Na3H6VO7 (R3): calculated and measured properties

### Lattice constant a
| source | value | notes |
|---|---|---|
| PBE | 8.595 Å | calculated |
| measured | 8.51 Å | 298 K, X-ray diffraction |

### Lattice constant c
| source | value | notes |
|---|---|---|
| PBE | 7.839 Å | calculated |
| measured | 7.788 Å | 298 K, X-ray diffraction |